DFT results

When CdTe (F-43m) is measured, the band gap is 1.45 eV (cubic). HSE predicts that cadmium telluride (CdTe) has a calculated smallest direct gap of 1.374 eV. rev-vdW-DF2 gives tetragonal MgCuO2 [#99] a density of 3.730 g/cm³, a mean distance to the nearest neighbour of 1.966 Å, a lattice constant a of 3.904 Å, a lattice constant c of 10.50 Å and a mean distance from the Cu site to its 4 nearest neighbours of 1.971 Å. PBE+D3(BJ) gives hexagonal Al4AsPO3 [#187] a calculated band gap of 0.00 eV. MACE-MPA-0 (machine-learned potential) gives hexagonal IrRhCu6 [#187] a volume of 12.7 Å³/atom. r²SCAN gives gamma-titanium aluminide a volume of 16.0 Å³/atom. GGA-PBEsol predicts that orthorhombic HfZrTi2O8 [#25] (under uniaxial strain of +1.2% in the [001] direction) has a calculated band gap of 2.11 eV. revPBE+U predicts that tetragonal NaLaZr2O6 [#123] (at p = 12 GPa) has a bulk modulus of 199 GPa. SevenNet-l3i5 (machine-learned potential) gives ReNi2Si [Fm-3m] a lowest optical phonon at the zone centre (negative if imaginary) of 112.0 cm⁻¹. Measurements on unstrained PbCl2 (Pnma) find a volume of 25.91 Å³/atom (diffraction). GGA-PBEsol gives orthorhombic lead chloride (+3% (001) biaxial strain) a volume of 26.4 Å³/atom. r²SCAN predicts that delta′-niobium nitride [#194] (initial symmetry P63/mmc) has a density of states at the Fermi level of 0.176 states/eV per atom and a mean Fermi velocity of 4.692 10⁵ m/s. GGA-PBEsol gives rhombohedral CoPd [#166] (at p = 6 GPa) a volume of 12.4 Å³/atom. GGA-PBE predicts that orthorhombic TbFe10Si2 [#71] has a lattice constant a of 4.730 Å, a lattice constant b of 8.305 Å and a lattice constant c of 8.355 Å.